Task: estimate the r²SCAN result for MnZnMo<sub>2</sub>O<sub>8</sub> (#3) (periodic 1/1 multilayer) (remark: doubtful).
Answer: harmonic average of the effective mass of holes over crystal directions 1.574 m0

Task: estimate the GGA-PBEsol result for RbCuC<sub>2</sub> (#123).
Answer: volume 24 A^3/atom
As measured, it has a volume of 24.47 Å³/atom (diffraction).

Task: estimate the SOGGA result for antiperovskite Ca3SnO (Pm-3m) (remark: doubtful).
Answer: calculated energy gap 0.0 eV

Q: What does r²SCAN give for Rb2MnBr2Cl2 (Cmm2) (2 + 2 superlattice) (remark: not the ground state)?
A: The magnetic moment per atom is 0.7 Bohr magnetons per atom.